cadmium dichloride (space group R3̄m, no. 166) ((0001) biaxial strain, ε = +1.5%) was studied in PBE+D3(BJ), where its volume equals 25 A^3/atom. Experiment gives unstrained CdCl2 (R-3m) a volume of 24.94 Å³/atom (diffraction).
Within r2SCAN, body-centered cubic elemental tantalum is found to have a volume of 18 A^3/atom. As measured, it has a volume of 18.01 Å³/atom (diffraction).
Cr₂N₅Ti₃ (space group C2/m, no. 12) was studied in PBEsol, where its volume equals 9 A^3/atom.
Mn3CuAu2Sn2 (space group Amm2) (+1% uniaxial strain along [100]) was studied in vdW-DF-C09, where its volume equals 16 A^3/atom.